Calculated properties

[HSEsol] GeI2, sheet: IP = 6.58 eV
[GGA-PBE] GeTe(100) surface (#62), film 18.0 angstroms in thickness: IP = 4.31 eV
[GGA-PBEsol] ordered In0.6Al0.4P0.4As0.6(010) surface (#8), film 8.3 angstroms in thickness: IP = 5.29 eV
[r²SCAN] NaNO2 (Imm2), (110) surface, 8.9 Å film: IP = 6.00 eV
[rev-vdW-DF2] WS2 (#194), two-dimensional structure, 2-layer: IP = 5.49 eV [observed: WS2 (R3m): ionisation energy = 5.74 eV (film, 1 layer)]
[r2SCAN+rVV10] ordered Hf0.5Zr0.5S2 (#12), two-dimensional structure, 2-layer: IP = 6.74 eV
[GGA-PBE] GeSi2N4(010) surface (#11), film 4.5 angstroms in thickness: IP = 5.92 eV
[GGA-PBEsol] AuAgI2(11-20) surface (#160), film 4.6 angstroms in thickness: IP = 4.97 eV
[rev-vdW-DF2] ThPdSn(110) surface (#216), film 14.2 angstroms in thickness: IP = 3.69 eV
[LDA] moganite (SiO2), (001) face, film 13.7 angstroms in thickness: IP = 7.36 eV [observed: SiO2 (amorphous): ionisation energy = 9.4 eV]
[GGA-PBE] ferruccite (NaBF4) (#63), (001) face, film 10.3 angstroms in thickness: IP = 9.24 eV
[PBEsol+D3(BJ)] RbF, (001)-oriented film, around 11 Å in thickness: IP = 5.43 eV
[PBE+D3] ordered Mg0.5Zn0.5Br2 (#10), two-dimensional structure, 1 monolayer: IP = 7.12 eV
[r²SCAN] vacancy-ordered double perovskite Rb2SnBr6(111) surface (#225), film 12.3 angstroms in thickness: IP = 6.64 eV
[PBE0@PBE] 6H-ZnS(10-10) surface, film 7.8 angstroms in thickness: IP = 6.27 eV [observed: ZnS (phase not stated): ionisation energy = 7.5 eV (photothreshold)]
[GGA-PBE] ZnSnO3 (C2/m), (001) surface, 15.3 Å film: IP = 7.70 eV